First-principles data

formula; system; theory; result; observed
aluminum; uniaxial strain ∥ [111]: -1%; GGA-PBEsol; "lattice constant a 4.009 Å; density 2.781 g/cm³; mean distance to the nearest neighbour 2.823 Å; shortest distance from Al to its first shell of neighbours 2.823 Å; longest distance from Al to its first shell of neighbours 2.847 Å; mean transverse strain 0.301 %"; "unstrained Al (cubic, Fm-3m): density 2.7 g/cm³ (293 K); unstrained Al (fcc, Fm-3m): a = 4.04 Å (298 K)"
rock-salt lanthanum monoxide; -; GGA-PBEsol; "elastic constant C44 53.25 GPa; Poisson's ratio (Hill average) 0.286; longitudinal speed of sound in a polycrystal 5.498 km/s; transverse speed of sound in a polycrystal 3.012 km/s; elastic Debye temperature 392.1 K"; Debye temperature 305 K (polycrystal, calorimetric, normal-state heat capacity)